Calculated properties

We ran PBEsol+SOC on the platinum palladium silicide Pt2Pd3Si4 [#156] and found that its atomic volume is 15.8 Å^3/atom. When CrPtPdNi intermetallic [#10] (biaxially strained by +1.6% in the (010) plane) is calculated with SevenNet-l3i5 (machine-learned potential), the atomic volume is 13.8 Å^3/atom. When the cesium nickel rhodium sulfide Cs2NiRhS4 [#13] (under uniaxial strain of -3% in the [010] direction) is calculated with HSE12, the atomic volume is 21.9 Å^3/atom. When BiSF [#156] is calculated with r2SCAN+D3(BJ), the atomic volume is 20.1 Å^3/atom. When Fe2PtCu2Ni2 intermetallic [#12] is calculated with MACE-MPA-0 (machine-learned potential), the atomic volume is 12.3 Å^3/atom. We ran MACE-MPA-0 (machine-learned potential) on Mg5NiIn [P4/mmm] and found that its atomic volume is 21.1 Å^3/atom. When La6SnPb2 [Amm2] is calculated with HSE, the atomic volume is 34.2 Å^3/atom. When the potassium iron oxide KFeO3 [#221] is calculated with GGA-PBEsol, the atomic volume is 10.7 Å^3/atom. When Ge10SSeTe8 [#12] is calculated with PET-OMat-S (machine-learned potential), the atomic volume is 26.5 Å^3/atom. We ran GGA-PBEsol on LaCe2Sn3Bi6 intermetallic [#12] (under uniaxial strain of +3% in the [010] direction) and found that its atomic volume is 28.3 Å^3/atom. We ran GGA-PBEsol on the strontium vanadium iron phosphide SrVFeP2 [#119] and found that its atomic volume is 17.0 Å^3/atom. We ran GGA-PBEsol on Mg2TiO4 [Imma] and found that its atomic volume is 10.7 Å^3/atom. When GaIn7P5Sb3 [#160] is calculated with r2SCAN+SOC, the atomic volume is 28.3 Å^3/atom. We ran DFT-LDA on L12 GaFe3 and found that its atomic volume is 11.2 Å^3/atom. In experiments on GaFe3 (Pm-3m), the volume is 12.45 Å³/atom (diffraction). We ran PET-OMat-S (machine-learned potential) on Ti4Ga3Al intermetallic [#25] and found that its atomic volume is 16.3 Å^3/atom. We ran HSE on rock-salt InAs [#225] (at a pressure of 2 GPa) and found that its atomic volume is 22.2 Å^3/atom. In the lab, InAs (F-43m) at ambient pressure shows a volume of 27.79 Å³/atom (diffraction). We ran vdW-DF3-opt2 on the magnesium yttrium hafnium oxide MgY2HfO6 [#148] and found that its atomic volume is 12.5 Å^3/atom. When TaYN2O [#46] is calculated with r²SCAN, the atomic volume is 12.4 Å^3/atom. We ran PET-OMat-S (machine-learned potential) on CuSnBi intermetallic [#70] and found that its atomic volume is 23.3 Å^3/atom. When the tin lead oxide SnPb5O8 [#2] is calculated with rev-vdW-DF2, the atomic volume is 18.2 Å^3/atom. We ran EAM (force field) on Au6Al intermetallic [#148] (at a pressure of 20 GPa) and found that its atomic volume is 15.3 Å^3/atom. We ran GGA-PBEsol on Au4Ge [I-42m] and found that its atomic volume is 18.4 Å^3/atom. When ZrAl2N [Cmmm] is calculated with r²SCAN, the atomic volume is 13.9 Å^3/atom. When the cesium sodium phosphide Cs2NaP [#194] is calculated with HSE (remark: doubtful: it relaxed to a cell whose proportions differ from the given one's by over 8%), the atomic volume is 43.3 Å^3/atom.